DFT results

| Formula | Space group | System | Functional | Remark | Result | experiment |
|---|---|---|---|---|---|---|
| NaH3Se2O6 | P21/c | - | RPBE | it relaxed far from the starting structure | volume 15 Å³/atom | - |
| TaCl5 (tantalum(V) chloride) | C2/m | - | DFT-LDA | - | calculated least direct gap 2.64 eV | - |
| PbFeO4B | Pnma | - | vdW-DF-cx | - | isotropic shear modulus 40.3 GPa; isotropic Young's modulus 103 GPa; isotropic Poisson's ratio 0.282; elastic constant C11 81.6 GPa; elastic constant C12 41.8 GPa; elastic constant C13 68.2 GPa | - |
| GdScO3 (gadolinium scandium oxide) | Pnma | single point on the r2SCAN geometry | B3LYP | - | calculated band gap 6.4 eV | - |
| ZnSeO3 (zinc selenite) | Pbca | - | vdW-DF2 | - | lattice constant a 6.472 Å; lattice constant b 12.288 Å; lattice constant c 7.401 Å | a = 6.225, b = 11.976, c = 7.188 Å (diffraction, on the paper's own axes) |
| calcite (calcium carbonate) | - | - | DFT (PBE) | - | static permittivity 9 | static permittivity 8.67 (calcite) |
| chalcanthite (CuSO4·5H2O) | - | - | HSE06 hybrid DFT | - | spin moment of Cu 0.81 μB | - |
| GdSi (gadolinium monosilicide) | Pnma | - | r2SCANh | - | volume 22 Å³/atom | volume 22.12 Å³/atom (diffraction) |
| cubic caesium calcium chloride | - | - | r2SCAN meta-GGA | - | lattice constant a 5.406 Å | a = 5.399 Å (cubic perovskite, 260 K, neutron powder diffraction) |
| A15 IrCr3 | - | - | r2SCAN+rVV10 | in its own antiferromagnetic order | net moment 0.0 μB/atom | - |
| RbInS2 | C2/c | on the r2SCAN+rVV10 structure | G₀W₀@HSE06 | - | calculated least direct gap 4.17 eV | - |
| Ni3TeO6 (trinickel tellurate) | R3 | - | r2SCAN+U, corrected for spin-orbit coupling | - | energy of formation -1.3 eV/atom | formation enthalpy -1265 kJ/mol, or -1.311 eV/atom (powder, 298 K, transpiration vapour pressure) |
| SrHfO3 | Pnma | - | HSE06 hybrid DFT | - | volume 14 Å³/atom | - |
| szomolnokite (FeSO4·H2O) | - | - | BEEF-vdW, Reuss's bound, as under hydrostatic pressure | - | bulk modulus 42 GPa | bulk modulus 45 GPa (high-pressure diffraction) |
| perovskite potassium trifluoromagnesate | - | - | HSE06 hybrid DFT | - | static permittivity 7 | static permittivity 5.98 |
| zinc-blende GaAs | F-43m | - | HSE06 hybrid DFT | - | volume 23 Å³/atom | volume 22.59 Å³/atom (diffraction) |
| chalcopyrite cadmium germanium diarsenide | I-42d | - | optB88-vdW | - | isotropic shear modulus 26.4 GPa; isotropic Young's modulus 68.1 GPa; isotropic Poisson's ratio 0.290; elastic constant C11 79.8 GPa; elastic constant C12 41.5 GPa; elastic constant C13 43.1 GPa | shear modulus 29.5 GPa, Young's modulus 76 GPa, Poisson's ratio 0.315, C11 94.5 GPa (tetragonal, single crystal, 298 K), C12 59.6 GPa (chalcopyrite, single crystal, 290 K, ultrasonic wave velocity), C13 59.7 GPa (tetragonal, single crystal, 298 K) |
| pyrochlore Y2Ti2O7 | Fd-3m | - | DFT-LDA | - | isotropic shear modulus 113 GPa; isotropic Young's modulus 288 GPa; isotropic Poisson's ratio 0.276; elastic constant C11 372 GPa; elastic constant C12 135 GPa; elastic constant C13 135 GPa | C11 329.5 GPa (single crystal, resonant ultrasound spectroscopy) |
| pyrophanite (manganese metatitanate) | - | lattice parameters and atomic positions from r2SCAN+U | G₀W₀@HSE06 | - | calculated band gap 4.2 eV | - |
| scheelite-type barium molybdate(VI) | I41/a | - | MS2 | - | volume 17 Å³/atom | volume 16.67 Å³/atom (298 K, diffraction) |
| SnP2S6 | R3 | - | RPBE | - | energy of formation -0.2 eV/atom | - |
| Mn2BaP2 | I4/mmm | - | B3LYP | - | spin moment of Mn 4.03 μB | ordered moment 4.2 μB (ThCr2Si2-type tetragonal, powder, for Mn, neutron diffraction) |
| beta-sodium disulphide | P63/mmc | - | PBE+D3 | - | calculated least direct gap 1.26 eV | - |
| rock-salt EuS | Fm-3m | - | MACE-MPA-0 (a learned potential that was trained on PBE), at its own relaxed structure and not DFT's | - | energy of formation -2.2 eV/atom | formation enthalpy -443.5 kJ/mol (rock-salt, 298 K) |